Computed values

Task: estimate the LDA+U result for a (001)-oriented slab of MgO (about 8 Å thick, with Zn for the outermost Mg).
Answer: calculated E$_g$ 1.38 eV

As measured, MoO3 (Pnma) has an optical gap of 3.1 eV (commercial sample, approximate, optical absorption edge).
Q: What does PBE0@PBE give for MoO3-II (P21/m)?
A: The calculated E$_g$ is 4.04 eV.

Q: What does PBE give for In2Sc3AlN6 (Cm)?
A: The calculated E$_g$ is 1.97 eV.

Q: What does HSEsol give for Y$_3$InPN$_3$ (P4/mmm, No. 123)?
A: The calculated E$_g$ is 0.00 eV.

Task: estimate the revPBE result for the (100) surface of HfSiSe (P4/nmm, No. 129) (7.1 Å film).
Answer: calculated E$_g$ 0.24 eV

Task: estimate the PW91 result for a 2D slab of Hf$_2$Pt$_2$SeS$_7$.
Answer: calculated E$_g$ 1.13 eV

In the lab, SiP (Cmc21) shows a band gap of 1.71 eV.
Q: What does MS2 give for orthorhombic SiP?
A: The calculated E$_g$ is 1.36 eV.

In experiments on bulk C (diamond, Fd-3m), the band gap is 5.47 eV.
Task: estimate the PW91 result for the (0001) surface of 4H diamond (C) (P6$_3$/mmc, No. 194) (12.4 Å film, hydrogen-capped).
Answer: calculated E$_g$ 2.53 eV

Task: estimate the HSE06@PBE result for Sn$_3$SiGe$_2$O$_{12}$ (P2, No. 3).
Answer: calculated E$_g$ 4.11 eV

In the lab, SnSe2 (P-3m1) shows a band gap of 1.03 eV.
Task: estimate the LDA result for 1T-SnSe2 (P-3m1).
Answer: calculated E$_g$ 0.20 eV

Q: What does r2SCAN give for the (11-20) surface of InAl$_2$As$_3$ (P3m1, No. 156) (6.2 Å film)?
A: The calculated E$_g$ is 0.75 eV.

Q: What does LDA give for PbSbAsO6 (P312)?
A: The calculated E$_g$ is 1.88 eV.